Computed values

[HSE] barium strontium oxide (Ba4SrO5) [No. 87], +1.12% [110]/[001] shear strain: calculated direct band gap = 3.486 eV
[HSEsol] alpha-PbO2-type GeO2 [Pbcn], +0.75% biaxial strain in the (001) plane: calculated direct band gap = 3.801 eV; vs expt.: unstrained GeO2 (rutile, P42/mnm): band gap 4.68 eV
[GGA-PBEsol] KRbAl2Te4 [P2/m]: calculated direct band gap = 1.834 eV
[HSE] calcium selenogallate [No. 97]: calculated direct band gap = 2.872 eV
[GGA-PBEsol] CsSnF2Br [No. 8], uniaxial strain ε = -1.5% along [010]: calculated direct band gap = 2.901 eV
[LDA] bismuth sulfide bromide [No. 156]: calculated direct band gap = 1.650 eV; vs expt.: BiSBr (Pnma): smallest direct gap 2.03 eV (film, photothermal deflection spectroscopy)
[DD-RSH-CAM] NaBa4CuC2O10 [No. 121], external pressure of 6 GPa: calculated direct band gap = 5.885 eV
[HSE06+D3(BJ)] Te4As3PI4 [No. 156], uniaxial strain ε = +1.6% along [1-100]: calculated direct band gap = 1.429 eV